Co2Cu4PdPt (P4mm, tetragonal), external pressure of 10 GPa by WC → net magnetic moment μ 0.46 μB per atom
ordered AlSe0.5S0.5 (P-6m2, hexagonal) by PBE+D3 → me* 0.67 m_e
GaIn2P2As (P3m1) by PBE → volume per atom 25.8 Å³/atom
wurtzite AlN (P63mc) by PBE → lowest optical phonon frequency at Γ (imaginary shown as negative) 235.8 cm⁻¹, one-third of the trace of the high-frequency dielectric tensor 4.561, direction-averaged n(0) 2.136, ne − no 0.051; vs observed: electronic permittivity 4.6, refractive index 2.15 (wurtzite, 300 K, infrared)
Cu3In2Sn2 (C2/m, monoclinic) by PET-OMat-S (machine-learned potential) (remark: doubtful) → compression modulus 64 GPa
L21 Co2FeIn, external pressure of 9 GPa by r2SCAN (remark: doubtful) → N(E) within ~0.2 eV of EF 0.418 states/eV per atom, near-EF spin polarization -20.46 %
WAl (Cmcm) by PET-OMat-S (machine-learned potential) → volume per atom 15.4 Å³/atom
WMo3S8 (P-6m2), -1.5% uniaxial strain along [11-20] by PET-OMAD-S+D3(BJ) (machine-learned potential) → elastic strain energy 2.652 meV atom⁻¹, applied uniaxial stress (σ > 0 for tension) -3.527 GPa
ordered Sn0.5Si0.5O2 (P21/c, monoclinic), uniaxially strained by -1% along [100] by LDA → volume per atom 9.7 Å³/atom
CdMn2Te4Zn (Cm, monoclinic) by PBEsol → shortest Cd–neighbor distance in the first coordination shell 2.806 Å, longest Cd–neighbour distance in the first coordination sphere 2.813 Å
ClNZn2 (P3m1, trigonal), (0001) in-plane biaxial strain of +3%, no out-of-plane cell relaxation by PBE+D3(BJ) → average nearest-neighbour interatomic distance 2.078 Å, shortest Cl–neighbor distance in the first coordination shell 2.470 Å, longest Cl–neighbour distance in the first coordination sphere 2.470 Å
ZrSiO4 (F-43m), at 1.5 GPa by PBE → volume per atom 23.5 Å³/atom; vs observed: ZrSiO4 (I41/amd) at ambient pressure: volume 10.91 Å³/atom (diffraction)
GaIn3P3Sb (R3m, rhombohedral), (0001) in-plane biaxial strain of -1.5% by PBE → lowest optical phonon frequency at Γ (imaginary shown as negative) 53.13 cm⁻¹
TiSiO4 (P2), +2% biaxial strain in the (010) plane by rigid-ion Morse (force field) → volume per atom 16.2 Å³/atom
Fe2O3 (R-3c, rhombohedral) by rigid-ion Morse (force field) → volume per atom 9.5 Å³/atom; vs observed: Fe2O3 (C2/c): volume 10.07 Å³/atom (293 K, diffraction)
L10 FeNi by vdW-DF-C09 (remark: doubtful: it includes the strain energy of another functional's geometry) → structural energy difference relative to the C2/m form -37.67 meV atom⁻¹
Ag3Al2Cu3 (R-3m, rhombohedral) by PET-OMat-S (machine-learned potential) → single-crystal elastic constant C44 22.54 GPa
F6HfRb2 (P-3m1, trigonal) by PBE → unit-cell parameter a 6.219 Å, lattice constant c 4.937 Å, density 4.654 g/cm^3, average nearest-neighbour interatomic distance 2.226 Å; vs observed: a = 6.14, c = 4.82 Å (hexagonal, powder, X-ray diffraction card)
4H-GeC (P63mc), +2% biaxial strain in the (0001) plane, other dimensions held by PBEsol → harmonic mean of the directional hole effective masses 0.389 m_e, elastic strain energy 13.62 meV atom⁻¹, mean in-plane normal stress in the tension-positive convention 9.057 GPa
ordered Sn0.25Si0.75 (P-4m2, tetragonal), uniaxially strained by +1.5% along [110] by PBE → volume per atom 24.0 Å³/atom
alpha-NiS (P63/mmc) by PET-OMat-S (machine-learned potential) → volume per atom 13.3 Å³/atom; vs observed: volume 13.60 Å³/atom (diffraction)
beta-CrO4P by PBEsol (remark: not the ground state) → harmonic mean of the directional hole effective masses 2.189 m_e, maximum local spin moment 2.795 μB; vs observed: ordered moment 2.55 μB (for Cr, give or take 0.1, at 5 K, by neutron diffraction, on a powder)
ordered Ta0.5Nb0.5Co2 (P-6m2, hexagonal), (0001) in-plane biaxial strain of +1.2% by PBEsol → volume per atom 12.4 Å³/atom
Ba3O9Ti2Zr (Amm2, orthorhombic), (001) in-plane biaxial strain of -1% by rigid-ion Morse (force field) (remark: doubtful) → elastic strain energy 2.986 meV atom⁻¹, mean in-plane normal stress in the tension-positive convention -3.610 GPa